DFT results

Ag₂GeTe₃ (space group Cmc2₁) by hybrid DFT (HSE06) → volume 31.5 Å³/atom
AsSe (space group P6₃/mmc), pressure: 4.5 GPa by vdW-DF-C09 → volume 25.2 Å³/atom [lab value: AsSe (P21/c) at ambient pressure: volume = 26.63 Å³/atom (diffraction)]
CuNCO (space group Cm), +1.2% uniaxial strain along [010] by DFT (r2SCAN) → volume 13.3 Å³/atom
Nb₆Cr₂Sn (space group Imm2) by PET-MAD-S 1.6 (machine-learned potential) → volume 17.0 Å³/atom
C6H11NO2 (space group P-1), +0.5% uniaxial strain along [010] by r²SCAN+D3(BJ)-ATM (remark: doubtful: a label or description may not fit the structure that was computed) → electron effective mass 2.40 m_e
HgTe (space group P63/mmc) by hybrid DFT (HSE06) → density of states within about 0.2 eV of the Fermi level 0.458 states/eV per atom
PbSn2S3 (space group P-3m1), on the lattice of PbSn2Se3 by HSEsol → calculated smallest direct gap 0.269 eV
L12 PdCu₃ (space group Pm3̄m) by PET-MAD-S 1.6 (machine-learned potential) → volume 12.4 Å³/atom [lab value: volume = 12.56 Å³/atom (diffraction)]
AgGaSeSO₈ (space group C2/m), C2/m ordering, 0% unlike pairs by DFT (PBEsol) → formation energy -1.11 eV/atom
ordered Mo₃Sn₀.₅Si₀.₅ (space group P4/mmm) by DFT (r2SCAN) → formation energy 0.12 eV/atom
infinite-layer YNiO₂ by LDA (VWN) → density of states within about 0.2 eV of the Fermi level 0.316 states/eV per atom, mean Fermi velocity 5.043 10⁵ m/s
ordered Cu₂NiSi₀.₅Ge₀.₅O₅ (space group Cm), under uniaxial strain of +1.5% in the [001] direction by DFT (r2SCAN) → lattice constant a 9.416 Å, lattice constant b 6.235 Å, lattice constant c 8.080 Å, density 5.069 g/cm³, mean distance to the nearest neighbour 1.797 Å, shortest distance from Ni to its first shell of neighbours 2.017 Å
SrGaB₂O₆ (space group R3̄) by MACE-MPA-0 (machine-learned potential) → lowest optical phonon at the zone centre (negative if imaginary) 100.2 cm⁻¹
AuAlGeSe₄ (space group I4̄) by DFT (PBEsol) → electron effective mass 0.11 m_e
Ba₂AgPd₃Al₄ (space group P4̄m2) by PET-OMAD-S (machine-learned potential) (remark: without LO-TO splitting) → highest zone-center phonon 279 cm-1
Na₉NTe₃ (space group Pm3̄m) by DFT (PBEsol) → shear modulus (Hill average) 14.46 GPa, Young's modulus (Hill average) 36.28 GPa, elastic constant C11 40.68 GPa, elastic constant C12 16.62 GPa, elastic constant C44 16.34 GPa
Cd4HgZnS6 (space group P3m1) by PET-OMAD-S (machine-learned potential) → elastic constant C44 15.16 GPa, Poisson's ratio (Hill average) 0.371, longitudinal speed of sound in a polycrystal 3.999 km/s, transverse speed of sound in a polycrystal 1.812 km/s, elastic Debye temperature 211.1 K
In₄GeSb₂Se (space group I4̄2m) by DFT (LDA) → calculated band gap 0.00 eV
Rh₃NiAl₆ (space group Amm2) by DFT (LDA) → density of states within about 0.2 eV of the Fermi level 0.445 states/eV per atom
PuRu (space group Pm3̄m), +2.4% strain along [110], no Poisson relaxation by DFT (LDA) (remark: doubtful) → density of states within about 0.2 eV of the Fermi level 2.625 states/eV per atom, mean Fermi velocity 1.581 10⁵ m/s, spin polarisation near the Fermi level 80.09 %, largest spin moment on one atom 4.445 μB
Fe₃B (space group Pnma), under uniaxial strain of +1.5% in the [001] direction by hybrid DFT (HSE06) → calculated band gap 0.00 eV
ordered Cd₀.₂₅Zn₀.₇₅O (space group R3̄m) by DFT (PBEsol) → shear modulus (Hill average) 60.22 GPa, Young's modulus (Hill average) 162.1 GPa, elastic constant C11 254.9 GPa, elastic constant C12 138.2 GPa, elastic constant C13 127.0 GPa
Hf2WS5Te (space group P3m1) by r²SCAN+rVV10 → bulk modulus 39 GPa
Pt5Ni (space group P4/mmm), spins alternating (001) planes by DFT (r2SCAN) → volume 14.6 Å³/atom